- O4SiTi (I-4): PBEsol (remark: without LO-TO splitting) highest phonon wavenumber at q = 0 (without LO–TO splitting) 1071 cm-1
- HfNb2Mo3N6 (P3m1), +3% uniaxial strain along [1-100], other dimensions held: PBEsol calculated band gap 0.00 eV
- Cu2NiPt (Pmm2): PBEsol net magnetization 0.08 μ_B/atom
- CrSBr (Pmmn), at 2 GPa: PBEsol net magnetization 1.00 μ_B/atom [experiment: CrSBr (orthorhombic layered van der Waals, Pmmn) at ambient pressure: saturation moment per atom = 0.9167 μB (single crystal, in a saturating field, magnetization)]
- GeO8Si2Zr (I-4m2): SevenNet-0 (machine-learned potential) softest optical mode frequency at q = 0 (negative if unstable) -113.1 cm-1
- Al3AsP2 (Imm2): PBEsol hole effective mass (harmonic mean over directions) 0.351 mₑ, isotropic shear modulus μ (Hill approximation) 43.64 GPa, VRH Young's modulus 111.2 GPa, Poisson's ratio (Voigt–Reuss–Hill average) 0.274, H_V (empirical estimate) 6.589 GPa
- Fe3Ni2 (C2/m): r²SCAN DOS within ~0.2 eV of E_F 0.822 states/eV per atom, spin polarisation near the Fermi level -68.46 %, maximum spin magnetic moment on a single atom 2.787 μB [experiment: Fe0.6Ni0.4 (alloy, Fm-3m): ordered moment = 2.44 μB (polycrystal, for Fe, 298 K, disordered, neutron scattering)]
- ordered Mg0.5Cd0.5F2 (Cmmm), under biaxial strain of +3% in the (010) plane, other dimensions fixed: PBE strain-induced change in total energy 15.13 meV/atom, mean in-plane stress (negative in compression) 6.043 GPa
- AgBiMg2O4 (Pmc2_1): MACE-MPA-0 (machine-learned potential) B_0 85 GPa
- Pb6S5Se (P-3m1): PBE mean atomic volume 27.5 Å^3/atom
- Co6Rh (Cmcm): vdW-DF-cx DOS within ~0.4 eV of E_F 1.251 states/eV per atom, spin polarisation near the Fermi level -47.60 %, maximum spin magnetic moment on a single atom 1.712 μB
- WMoCSi (P3m1), +2% biaxial strain in the (0001) plane: PBE DOS within ~0.2 eV of E_F 0.348 states/eV per atom, average Fermi velocity 4.194 10⁵ m/s, strain-induced change in total energy 13.91 meV/atom, mean in-plane stress (negative in compression) 8.473 GPa